WTe2 (tungsten telluride), ultrathin sheet, in-plane uniaxial ε = +2%, ⊥ shortest lattice translation by PBEsol => lattice constant a 3.397 Å, lattice constant b 6.365 Å, mean distance to the nearest neighbour 2.727 Å, height between the outermost atoms 4.141 Å, shortest distance from W to its first shell of neighbours 2.686 Å, longest distance from W to its first shell of neighbours 2.850 Å
SbSe2 [C2/c] by PBEsol => mean distance from the Se site to its first shell of neighbours 2.726 Å
Cd4S3Se [C2/m] by SCAN => calculated smallest direct gap 0.304 eV
wurtzite AlSb by r2SCAN+D3(BJ) => energy relative to the I-4m2 structure -334.1 meV/atom
monoclinic Al12Sb3PAs8 [Cm], biaxially strained by +1.5% in the (001) plane by PBE0@PBE => calculated smallest direct gap 2.628 eV
orthorhombic SrInGe (strontium indium germanide) [Pnma], lattice fixed to that of SrInSn by PBE+D3(BJ) => density of states within about 0.4 eV of the Fermi level 0.388 states/eV per atom
LiNbS3 [R-3], +1.5% uniaxial strain along [1-100] by HSE06@PBE => calculated smallest direct gap 2.150 eV
cubic GaN by PBE => volume 11.8 Å³ per atom [measured: GaN (P63mc): volume 11.52 Å³/atom (diffraction)]
tetragonal Pb2ZrTiO6 (lead zirconium titanium oxide) [I4/m], biaxially strained by +3% in the (001) plane by PBE => hole mass (harmonic mean over directions) 0.651 m_e, energy relative to the unstrained cell 19.01 meV/atom, mean in-plane stress, positive in tension 7.369 GPa
tetragonal Na6O2BrI [P4/mmm] by SevenNet-0 (machine-learned potential) => shear modulus (Hill average) 22.17 GPa, Young's modulus (Hill average) 55.14 GPa, elastic constant C11 67.20 GPa, elastic constant C12 20.63 GPa, elastic constant C13 20.19 GPa, elastic constant C33 65.84 GPa
hexagonal Sn3Hf3P5N3 [P-6] by PBEsol => density of states within about 0.4 eV of the Fermi level 0.132 states/eV per atom
ReWS2Se2 [P3m1], at 6 GPa by PBE+D3(BJ) => calculated band gap 0.00 eV